Calculated properties

Ti₃NbAl₂ [P4/mmm, tetragonal] by revTPSS => volume 16.3 Å³ per atom
Ti₄Fe [I4/m, tetragonal] by DFT-r2SCAN => volume 15.3 Å³ per atom
stannite-type silver zinc tin sulfide by PET-OMat-S (machine-learned potential) => volume 23.5 Å³ per atom
TlGeTe3 [P-31m] by r2SCAN+rVV10 => volume 32.1 Å³ per atom
Cd₃HgTe₄ [Fmm2, orthorhombic] by Stillinger-Weber (force field) => volume 33.9 Å³ per atom
ZnAl₂GeO₆ [P3̄m1, trigonal] by rev-vdW-DF2 => volume 10.8 Å³ per atom
Cd₃Zn₂S₅ [I4̄m2, tetragonal] by DFT (LDA) => volume 21.7 Å³ per atom
KCdCO₃F [P6̄m2, hexagonal] by DFT-r2SCAN => volume 14.0 Å³ per atom [measured: volume = 14.44 Å³/atom (293 K, diffraction)]
KTlHg₂Sb₂ [P3̄m1, trigonal] by DFT-r2SCAN => volume 33.2 Å³ per atom
ZrPo [P6₃/mmc, hexagonal] by PBEsol+SOC => volume 25.1 Å³ per atom [measured: volume = 24.30 Å³/atom (diffraction)]
Sr₂BiNbO₆ [C2/m, monoclinic] by DFT-r2SCAN => volume 14.8 Å³ per atom
Hf3ZnO [Cmcm] by DFT-HSE06 => volume 16.4 Å³ per atom
ZrNb₅Ir₂ [P4̄m2, tetragonal] by SevenNet-l3i5 (machine-learned potential) => volume 17.8 Å³ per atom
AcLaTl2Te3Se [C2/m] by DFT-PBEsol => volume 36.0 Å³ per atom
Sr2TeSe2 [I4/mmm], at 2 GPa by rMS-RPBEl => volume 30.6 Å³ per atom
RuPd₃Pt₂Si₃ [Amm2, orthorhombic] by BEEF-vdW => volume 14.8 Å³ per atom
Mn6CO2 [P-31m], at 10 GPa by DFT-PBEsol => volume 9.4 Å³ per atom
Sn₂ZnSSe₂ [Cmc2₁, orthorhombic] by DFT-PBEsol => volume 25.3 Å³ per atom
HfTiZr₄Ga₄ [P4/m, tetragonal] by DFT-PBEsol => volume 18.8 Å³ per atom
Ti₃Mo₄ [I4/mmm, tetragonal], -1.6% biaxial strain parallel to (001) by DFT-r2SCAN => volume 15.7 Å³ per atom
CeAu₂Si₂ [I4/mmm, tetragonal] by DFT-PBEsol => volume 18.4 Å³ per atom [measured: volume = 18.89 Å³/atom (diffraction)]
LiNi2Al [P4/mmm] by DFT-r2SCAN => volume 11.2 Å³ per atom
C₄H₃N₃ [Pc, monoclinic], uniaxially strained by +3% along [001] by HSE06+D3 => volume 11.0 Å³ per atom [measured: unstrained C4H3N3 (Pc): volume = 10.74 Å³/atom (158 K, diffraction)]
MgBe₃Se₄ [P4̄3m, cubic], +3% biaxial strain parallel to (001) by GFN1-xTB (tight binding) => volume 19.2 Å³ per atom